DFT results

Crystal; Space group; Functional; Atomic volume [Å3/atom]; measured
La4InSbS9; No. 92; revPBE+D3; 24.0; volume 24.90 Å³/atom (293 K, diffraction)